DFT results

With WC, we obtain for AgCo3Al4 [P4/mmm] a density of states within about 0.2 eV of the Fermi energy of 0.499 states/eV per atom.

With DFT (r2SCAN), we obtain for Co6SiSb [P4/mmm] (uniaxial ε_[001] = -2.25%, ε⊥ = 0) a density of states within about 0.2 eV of the Fermi energy of 0.861 states/eV per atom, an electron spin polarization in an energy window around EF of -71.79 % and a maximum atom-resolved spin moment of 1.835 μ_B.

Calculations on V3MoC4 [P4/mmm] (constrained to the V3CrC4 lattice) with DFT (r2SCAN) yield a density of states within about 0.2 eV of the Fermi energy of 0.480 states/eV per atom, an arithmetic mean of the Voigt and Reuss shear moduli of 254.4 GPa, a Young's modulus E in the Hill approximation of 635.0 GPa, a stiffness matrix element C11 of 748.0 GPa, a stiffness matrix element C12 of 337.2 GPa and a stiffness matrix element C13 of 185.1 GPa.

With r²SCAN-L, we obtain for ZrPtGe2 [P4/nmm] (at 8 GPa) a density of states within about 0.2 eV of the Fermi energy of 0.457 states/eV per atom.

Calculations on Au4AgSb [Cmmm] with HISS (remark: doubtful: the k-mesh, or the interpolation on it, may be too coarse) yield a density of states within about 0.2 eV of the Fermi energy of 0.266 states/eV per atom.

Calculations on TiTaNiAl5 [P4/mmm] with AM05+SOC yield a density of states within about 0.2 eV of the Fermi energy of 0.780 states/eV per atom, a maximum atom-resolved spin moment of 0.331 μ_B and a maximum on-site orbital magnetic moment (absolute value) of 0.007 μ_B.

With DFT (LDA), we obtain for Ca3Ag2In [P4/mmm] (remark: doubtful) a density of states within about 0.2 eV of the Fermi energy of 0.654 states/eV per atom.

Calculations on PbHgTe2 [C2/m] with DFT (PBEsol) yield a density of states within about 0.2 eV of the Fermi energy of 0.325 states/eV per atom.

Calculations on TaS2 [R-3m] (-2% uniaxial strain along [0001]) with DFT (LDA) yield a density of states within about 0.2 eV of the Fermi energy of 0.547 states/eV per atom.

With HSE12s, we obtain for Ca2Pd4As3Sb [P-4m2] (on the lattice of Ba2Pd4As3Sb) a density of states within about 0.2 eV of the Fermi energy of 0.407 states/eV per atom.

With DFT (r2SCAN), we obtain for CeFeGe2 [Cmcm] (remark: doubtful: the average over energy may be far from the value at the Fermi level itself, and can even change the other way) a density of states within about 0.2 eV of the Fermi energy of 1.222 states/eV per atom.

Calculations on Bi2Ga2S3Te3 [R3m] with rev-vdW-DF2 yield a density of states within about 0.2 eV of the Fermi energy of 0.092 states/eV per atom.

With DFT (r2SCAN), we obtain for TiReCo4 [F-43m] (on the lattice of TiMnCo4) a density of states within about 0.2 eV of the Fermi energy of 1.005 states/eV per atom, an electron spin polarization in an energy window around EF of -27.08 % and a maximum atom-resolved spin moment of 1.741 μ_B.

With r²SCAN+rVV10, we obtain for an isolated sheet of ZrSnSe4 (biaxial in-plane strain ε = +0.5%) a density of states within about 0.2 eV of the Fermi energy of 0.126 states/eV per atom.

With MVS, we obtain for Ti2CoPd2Si4 [P-3m1] a density of states within about 0.2 eV of the Fermi energy of 0.576 states/eV per atom.

With WC, we obtain for Sr3Zn4Si2 [C2/m] (at 1.5 GPa) a density of states within about 0.2 eV of the Fermi energy of 0.393 states/eV per atom.

With SG4, we obtain for Ba3Al2In4 [C2/m] (constrained to the Sr3Al2In4 lattice) a density of states within about 0.2 eV of the Fermi energy of 0.496 states/eV per atom.

Calculations on FeIr3Ga2 [P4/mmm] with WC yield a density of states within about 0.2 eV of the Fermi energy of 0.488 states/eV per atom, an electron spin polarization in an energy window around EF of -49.18 % and a maximum atom-resolved spin moment of 3.043 μ_B.

With LAK, we obtain for Nb5W4 [I4/mmm] a density of states within about 0.2 eV of the Fermi energy of 0.787 states/eV per atom.

Calculations on SrPd2Sn2 [P4/nmm] with DFT (PBEsol) yield a density of states within about 0.2 eV of the Fermi energy of 0.486 states/eV per atom.

Calculations on Cu3Mg [Pm-3m] (constrained to the Cu3Ag lattice) with optB86b-vdW yield a density of states within about 0.2 eV of the Fermi energy of 0.308 states/eV per atom, an arithmetic mean of the Voigt and Reuss shear moduli of 43.83 GPa, a Young's modulus E in the Hill approximation of 115.5 GPa, a stiffness matrix element C11 of 135.4 GPa, a stiffness matrix element C12 of 91.01 GPa and a stiffness matrix element C44 of 68.91 GPa.

Calculations on Ga2SbB2As5 [Imm2] with DFT (r2SCAN) yield a density of states within about 0.2 eV of the Fermi energy of 0.053 states/eV per atom.

In experiments on UIrAl (P-62m), the ordered moment is 0.93 μB (for U, neutron diffraction). Calculations on UIrAl [P-62m] with optPBE-vdW yield a density of states within about 0.2 eV of the Fermi energy of 1.509 states/eV per atom, an electron spin polarization in an energy window around EF of 48.36 % and a maximum atom-resolved spin moment of 1.647 μ_B.

Calculations on TiWCSi [R3m] (+2.4% isotropic strain within the (0001) plane) with hybrid DFT (HSE06) yield a density of states within about 0.2 eV of the Fermi energy of 0.423 states/eV per atom and an average vF of 4.418 10⁵ m/s.

With DFT (LDA), we obtain for CaYLi2Ga2 [P-3m1] a density of states within about 0.2 eV of the Fermi energy of 0.724 states/eV per atom.

With PBEsol+SOC, we obtain for Ni7Ge [P-6m2] a density of states within about 0.2 eV of the Fermi energy of 1.548 states/eV per atom, a maximum atom-resolved spin moment of 0.526 μ_B and a maximum on-site orbital magnetic moment (absolute value) of 0.058 μ_B.

Calculations on Zr2BiN [P6_3/mmc] with DFT (PBEsol) yield a density of states within about 0.2 eV of the Fermi energy of 0.515 states/eV per atom.

Calculations on CdSn4S2Te3 [I4/mmm] with DFT (r2SCAN) yield a density of states within about 0.2 eV of the Fermi energy of 0.215 states/eV per atom.

With hybrid DFT (HSE06), we obtain for Hf2CrPt [P4/mmm] a density of states within about 0.2 eV of the Fermi energy of 0.566 states/eV per atom, an electron spin polarization in an energy window around EF of -48.35 % and a maximum atom-resolved spin moment of 2.067 μ_B.

With DFT (r2SCAN), we obtain for YScSb [I4/mmm] a density of states within about 0.2 eV of the Fermi energy of 1.236 states/eV per atom, an arithmetic mean of the Voigt and Reuss shear moduli of 42.25 GPa, a Young's modulus E in the Hill approximation of 106.4 GPa, a stiffness matrix element C11 of 109.0 GPa, a stiffness matrix element C12 of 49.91 GPa and a stiffness matrix element C13 of 52.45 GPa.

Calculations on NiCuIn [Imma] (at 4.5 GPa) with DFT (PBEsol) yield a density of states within about 0.2 eV of the Fermi energy of 0.499 states/eV per atom.

Calculations on Ca2MoO4 [I4/mmm] with DFT (PBEsol) yield a density of states within about 0.2 eV of the Fermi energy of 0.380 states/eV per atom.